With LDA (VWN), we obtain for ordered Hf$_{0.2}$Ti$_{0.8}$Se$_2$ [P$\bar{3}$m1] (at p = 4.5 GPa) a N(E) within ~0.4 eV of E$_F$ of 0.317 states/eV per atom.
Calculations on ordered Mo$_{0.75}$W$_{0.25}$Si$_2$ [Immm] (under biaxial strain of +1.5% in the (010) plane, other dimensions fixed) with DFT (PBE) yield a N(E) within ~0.4 eV of E$_F$ of 0.130 states/eV per atom, a total energy per atom referenced to zero strain of 9.055 meV/atom and a direction-averaged in-plane stress σ$_{ip}$ (positive for tension) of 7.102 GPa.
Calculations on RuPt$_3$Ti$_4$Si$_8$ [Pm] with BLYP yield a N(E) within ~0.4 eV of E$_F$ of 0.617 states/eV per atom.
Calculations on MnTe$_2$ [Pa$\bar{3}$] (at the lattice parameters of RuTe$_2$) with DFT-LDA yield a N(E) within ~0.4 eV of E$_F$ of 1.021 states/eV per atom, a spin polarization near the Fermi level of -38.19 % and a largest single-site spin moment (m$_{max}$) of 2.653 μ_B. Experimentally, unstrained MnTe2 (Pa-3) has an ordered moment of 4.28 μB (for Mn, at 4 K).
With DFT-LDA, we obtain for monoclinic Nb$_6$C$_5$ a N(E) within ~0.4 eV of E$_F$ of 0.337 states/eV per atom.
With DFT (PBE), we obtain for WNb$_3$O$_8$ [P2/m] (ε$_{biax}$ = -1% in the (001) plane) a N(E) within ~0.4 eV of E$_F$ of 0.438 states/eV per atom, a total energy per atom referenced to zero strain of 2.062 meV/atom and a direction-averaged in-plane stress σ$_{ip}$ (positive for tension) of -2.810 GPa.
With WC, we obtain for MoNb$_3$Ti$_2$N$_6$ [Cm] a N(E) within ~0.4 eV of E$_F$ of 0.431 states/eV per atom.
With r2SCAN meta-GGA, we obtain for kagome Sn$_6$Mn$_6$Lu (FM spin arrangement) a N(E) within ~0.4 eV of E$_F$ of 0.678 states/eV per atom, a spin polarization near the Fermi level of -35.19 % and a largest single-site spin moment (m$_{max}$) of 3.210 μ_B. Experimentally, Sn6Mn6Lu (P6/mmm) has an ordered moment of 2.14 μB (for Mn, 2 K, neutron diffraction).
Calculations on Mn3FeNi12 [P4/mmm] (+4.5% biaxial strain in the (001) plane) with DFT (PBEsol) yield a N(E) within ~0.4 eV of E$_F$ of 0.974 states/eV per atom, a spin polarization near the Fermi level of -0.89 % and a largest single-site spin moment (m$_{max}$) of 3.038 μ_B.
With DFT-LDA, we obtain for SnCo$_2$Au [P$\bar{6}$m2] (without spin polarization) (remark: doubtful) a N(E) within ~0.4 eV of E$_F$ of 1.536 states/eV per atom.
Calculations on ordered Mg$_{0.5}$Cd$_{0.5}$ [Pmma] with DFT (PBEsol) yield a N(E) within ~0.4 eV of E$_F$ of 0.298 states/eV per atom, an isotropically averaged Drude plasma energy of 6.931 eV and a ⟨ρλ⟩ (orientational average) of 12.22 10⁻¹⁶ Ω m².
Calculations on CdAl$_{13}$Co$_2$ [Amm2] (ε$_{biax}$ = +1% in the (001) plane) with DFT (PBE) yield a N(E) within ~0.4 eV of E$_F$ of 0.452 states/eV per atom, a total energy per atom referenced to zero strain of 1.638 meV/atom and a direction-averaged in-plane stress σ$_{ip}$ (positive for tension) of 1.271 GPa.